At the r2SCAN meta-GGA level, Mg3Ca [P63/mmc] (on the lattice of Mg3Y) shows a resistivity from phonons at 300 K (in the basal plane) of 10.95 μΩ cm, a resistivity from phonons at 300 K (along c) of 13.55 μΩ cm, an electron-phonon coupling constant λ of 0.272 and an electrons' mean free path at 300 K of 12.21 nm.

At the r²SCAN+rVV10 level, ZrV2S2Se4 [C2/m] shows a mean distance from the V site to its 6 nearest neighbours of 2.462 Å.

At the AM05 level, orthorhombic NiCuBa$_2$Ge$_6$ [Amm2] (at 8 GPa) shows a volume of 18.6 Å³ per atom.

At the DFT (PBEsol) level, tetragonal HfY$_2$LaO [P4/mmm] shows an energy of formation of -1.10 eV per atom.

At the HSE06 hybrid DFT level, tetragonal CdAu [P4/mmm] (remark: doubtful: it relaxed to a cell whose proportions differ from the given one's by over 8%) shows a density of states within about 0.2 eV of the Fermi level of 0.213 states/eV per atom and a mean Fermi velocity of 17.88 10⁵ m/s.

According to r2SCAN meta-GGA, hexagonal Zr$_3$Sc [P$\bar{6}$m2] (lattice parameters set to YZr$_3$ values) has a density of states within about 0.2 eV of the Fermi level of 1.077 states/eV per atom, a mean Fermi velocity of 2.349 10⁵ m/s, a Drude plasma energy (mean over directions) of 2.697 eV, a Drude plasma energy (in the basal plane) of 3.011 eV, a Drude plasma energy (along c) of 1.919 eV and a resistivity times mean free path, ρλ (mean over directions) of 20.44 10⁻¹⁶ Ω m².

At the HSE06 hybrid DFT level, rhombohedral Al$_5$N$_2$P$_2$Sb [R3m] shows a volume of 17.3 Å³ per atom.

At the r2SCAN meta-GGA level, monoclinic CdAg$_2$GeS$_3$Se [Cm] (remark: doubtful) shows a hole mass (harmonic mean over directions) of 0.369 m_e.

According to CHGNet 0.3.0 (machine-learned potential), rhombohedral CoNaF$_6$ [R$\bar{3}$] has an elastic constant C11 of 5.83 GPa, an elastic constant C12 of -4.32 GPa, an elastic constant C13 of -3.89 GPa, an elastic constant C33 of 9.15 GPa and an elastic constant C44 of -0.85 GPa.

According to mTASK, tetragonal HgW$_8$ [I4/mmm] has a theoretical band gap of 0.00 eV.

At the HSE06 hybrid DFT level, tetragonal AuPd$_2$Ca$_3$ [P4/mmm] shows a volume of 22.9 Å³ per atom.

According to r²SCAN+rVV10, Pb3Zn2Te5 [R3m] has a theoretical smallest direct gap of 1.140 eV.

According to DFT (PBEsol), monoclinic Sn$_4$EuCa [P2/m] has a density of 6.266 g/cm³, a mean distance to the nearest neighbour of 2.994 Å, a mean distance from Ca to its 6 nearest neighbours of 3.194 Å and a mean distance from Eu to its 6 nearest neighbours of 3.229 Å.

At the r²SCAN+D3(BJ) level, tetragonal YNbO4 [I41/a] shows a volume of 12.2 Å³ per atom. Experimentally, YNbO4 (C2/c) has a volume of 12.36 Å³/atom (diffraction).

According to r2SCAN meta-GGA, tetragonal AlPt$_2$W [P4/mmm] (lattice parameters set to WRh$_2$Al values) has a density of states within about 0.2 eV of the Fermi level of 0.664 states/eV per atom and a mean Fermi velocity of 4.168 10⁵ m/s.

According to r2SCAN meta-GGA, rhombohedral PbAg$_2$SrCl$_6$ [R$\bar{3}$] (at 4.5 GPa) has a lowest optical phonon at the zone centre (negative if imaginary) of 32.96 cm⁻¹, a mean electronic relative permittivity of 3.810, a long-wavelength refractive index (mean over directions) of 1.952 and a birefringence (extraordinary less ordinary index) of 0.071.